Q: What does r2SCAN+rVV10 give for the (041) surface of Mo2SiSe2S4 in Cmm2 (remark: may be polar)?
A: The surface energy is 0.65 J/m2.

Task: estimate the DFT (r2SCAN) result for KHgF3 in R3c.
Answer: density 5.65 g/cm³, energy above competing phases 14 meV/atom and cohesive energy 2.95 eV/atom

Q: What does DFT (r2SCAN) give for PbZn6In8Se20 in I-4?
A: The density is 5.39 g/cm³, the energy above competing phases is 38 meV/atom and the cohesive energy is 3.03 eV/atom.

Task: estimate the DFT (r2SCAN) result for Tc2Mg5N8 in Pc.
Answer: net moment 0.00 μB/atom

Q: What does DFT (r2SCAN) give for Ba4Mo3O10 in I4/mmm?
A: The bulk modulus is 151 GPa.

Task: estimate the DFT (r2SCAN) result for SiOS3 in P3_1.
Answer: net moment 0.00 μB/atom

Task: estimate the HSE06+D3 result for BiYO4 in P4/nbm.
Answer: volume 12.6 Å³/atom

Q: What does DFT (r2SCAN) give for Mg5Tl3 in P63/mcm?
A: The net moment is 0.00 μB/atom.

Task: estimate the DFT (r2SCAN) result for the (10-14) surface of Zr4HfMgN6 in P-3m1.
Answer: surface energy 1.49 J/m2

Q: What does r2SCAN+rVV10 give for Sc13Hf15N29 in Cm?
A: The bulk modulus is 243 GPa.

Task: estimate the r2SCAN+D4 result for LiB20N20 in P-1 (remark: the magnetic order is undecided).
Answer: largest atomic moment 0.04 μB, magnetisation 0.03 T and size of the spin polarisation at Fermi level 87 %

Task: estimate the r2SCAN+rVV10 result for the (001) surface of NbNa3S4 in P-42_1c.
Answer: surface energy 0.37 J/m2

Q: What does the study of a defect (r2SCAN, against HSE06's band edges) give for interstitial H in Sr3LaAlNb4SiO14 in P21?
A: The defect's formation energy in mid-gap, under the growth that favours it is 0.27 eV.

Q: What does DFT (r2SCAN) give for rock-salt calcium telluride?
A: The volume is 32.5 Å³/atom.
In the lab, CaTe (Fm-3m) shows a volume of 31.93 Å³/atom (diffraction).

Q: What does DFT (r2SCAN) give for the (101) surface of Sn2Rh in I4/mcm?
A: The work function is 4.43 eV.

Q: What does hybrid DFT (HSE06) give for Al3SbTe2Se in Pc?
A: The theoretical least direct gap is 2.42 eV and the theoretical band gap with spin-orbit coupling is 2.19 eV.

Q: What does DFT (r2SCAN) give for the (011) surface of NiCu8Ca7O16 in Amm2?
A: The surface energy is 1.14 J/m2.

Q: What does r2SCAN+rVV10 give for Ba3Ge4Te in Pnma?
A: The net moment is 0.00 μB/atom.

Task: estimate the DFT (r2SCAN) result for CdLiNaGeO4 in Pc.
Answer: shear modulus 29 GPa and Young's modulus 78 GPa

Q: What does DFT-PBEsol give for cubic hafnium(IV) nitride?
A: The net moment is 0.00 μB/atom.

Q: What does DFT (r2SCAN) give for Pb2BiIr3O11 in Pn-3?
A: The volume is 12.7 Å³/atom.

Q: What does DFT (r2SCAN) give for the (021) surface of ThGeO in Cmcm?
A: The adsorption energy of H by r2SCAN is -0.15 eV.

Task: estimate the hybrid DFT (HSE06) result for copper aluminum ditelluride in Pna2_1.
Answer: theoretical least direct gap 2.28 eV and theoretical band gap with spin-orbit coupling 1.92 eV
In experiments on CuAlTe2 (I-42d), the band gap is 2.06 eV. In experiments on CuAlTe2 (chalcopyrite, I-42d), the band gap is 2.06 eV (300 K).

Task: estimate the r2SCAN+rVV10 result for Zr3Te4 in P6_3/m.
Answer: volume 30.0 Å³/atom